We ran r2SCAN meta-GGA on chalcocyanite (CuSO4) and found that its E_f is -1.22 eV per atom. In the lab, it shows a formation enthalpy of -769.86 kJ/mol (298 K).

When LaAuSb2 [P4/nmm, tetragonal] is calculated with r2SCAN+D4, the E_f is -0.87 eV per atom.

When RhGa3 [P42/mnm] is calculated with PBE+D3, the E_f is -0.41 eV per atom. As measured, it has a formation enthalpy of -179.6 kJ/mol (powder, high-temperature direct synthesis calorimetry).

When Sb2O5 [C2/c, monoclinic] is calculated with HSE06 hybrid DFT, the E_f is -1.23 eV per atom. Experimentally, Sb2O5 (C2/c) has a formation enthalpy of -971.9 kJ/mol (298 K, Barin thermochemical tables).

When rock-salt VN [Fm-3m, cubic] is calculated with DFT-LDA, the E_f is -1.38 eV per atom. Experimentally, it has a formation enthalpy of -217.1 kJ/mol (fcc).

When Cs2ZnSn3Se8 [P212121] is calculated with BEEF-vdW, the E_f is -0.71 eV per atom.

When TlPbI3 [Cmcm, orthorhombic] is calculated with HSEsol, the E_f is -0.69 eV per atom.

When Ba3Ho2P4S16 [Pbcn, orthorhombic] is calculated with vdW-DF2, the E_f is -1.27 eV per atom.

When La2O2Te [I4/mmm] is calculated with HSE06 hybrid DFT, the E_f is -3.18 eV per atom.

We ran revPBE+D3 on NaInO2 [R-3m] and found that its E_f is -1.69 eV per atom.

We ran optB86b-vdW on rock-salt AgF [Fm-3m] and found that its E_f is -0.97 eV per atom. When it is measured, the formation enthalpy is -48.5 kcal/mol (NaCl type, 298 K).

When AuSe [C2/m, monoclinic] (after r2SCAN+rVV10 structural relaxation) is calculated with RPA, the E_f is -0.05 eV per atom. Experiment gives it a formation enthalpy of -3.9 kJ/mol (β, 298 K).

When orthorhombic Fe7C3 [Pnma, orthorhombic] is calculated with RPBE, the E_f is 0.10 eV per atom.

We ran BEEF-vdW, with its ensemble's spread on CsOH [Cmc21, orthorhombic] and found that its E_f is -1.31 eV per atom. Measurements on CsOH (Cmcm) find a formation enthalpy of -417.2 kJ/mol (298 K).

We ran revPBE+D3 on Sr3Cr2O8 [R-3m, rhombohedral] and found that its E_f is -2.48 eV per atom.

We ran r2SCAN+D3 on FeSO4 [Pnma, orthorhombic] (remark: D3 may have made this false) and found that its E_f is -1.50 eV per atom. In the lab, FeSO4 (phase not stated) shows a formation enthalpy of -1.604 eV/atom (298 K).

When Cr2(SO4)3 [R-3, rhombohedral] is calculated with revTPSS, the E_f is -1.48 eV per atom. Measurements on it find a formation enthalpy of -695.7 kcal/mol (298 K).

When La4FeSb2Se10 [Pbcm, orthorhombic] is calculated with r2SCAN+D3 (remark: D3 may have made this false), the E_f is -1.53 eV per atom.

When IrGe [Pnma] is calculated with r2SCAN meta-GGA, the E_f is -0.34 eV per atom. When IrGe (Pnma) is measured, the formation enthalpy is -66.21 kJ/mol (direct synthesis calorimetry).

When brown phase BaNd2CuO5 is calculated with DFT-LDA, the E_f is -2.90 eV per atom.

We ran r2SCAN meta-GGA on spinel Sn3N4 and found that its E_f is 0.09 eV per atom.

We ran vdW-DF-cx on AlBr3 [P21/c, monoclinic] and found that its E_f is -1.07 eV per atom. Experimentally, it has a formation enthalpy of -132 kcal/mol, or -1.43 eV/atom (298.15 K).

When Heusler Mn2VGa [Fm-3m] is calculated with DFT (PBE), the E_f is -0.21 eV per atom.

When KZn4(BO3)3 [P2/c, monoclinic] is calculated with r2SCAN0, the E_f is -2.20 eV per atom.

We ran BLYP on tetragonal CsAuCl3 perovskite and found that its E_f is -1.14 eV per atom.

When Cd4As2Br3 [Pa-3] is calculated with AM05, the E_f is -0.46 eV per atom.

We ran r2SCANh on BaCuTeF [P4/nmm, tetragonal] and found that its E_f is -2.21 eV per atom.

We ran optB86b-vdW on HfAu [P4/nmm, tetragonal] and found that its E_f is -0.57 eV per atom.

When D022 TiAl3 [I4/mmm, tetragonal] is calculated with r2SCAN+D3, the E_f is -0.43 eV per atom. As measured, TiAl3 (I4/mmm) has a formation enthalpy of -146.44 kJ/mol (298 K).

We ran BEEF-vdW on Os2Si3 [Pbcn, orthorhombic] and found that its E_f is -0.41 eV per atom. Experiment gives it a formation enthalpy of -49.5 kcal/mol (298 K).

When orthorhombic Ag8GeS6 is calculated with vdW-DF3-opt2 (remark: it relaxed far from the starting structure), the E_f is -0.15 eV per atom. Measurements on it find a formation enthalpy of -288 kJ/mol (at 298 K, by electromotive force measurements).

We ran r2SCAN meta-GGA on MnGa4 [Im-3m, cubic] and found that its E_f is -0.14 eV per atom.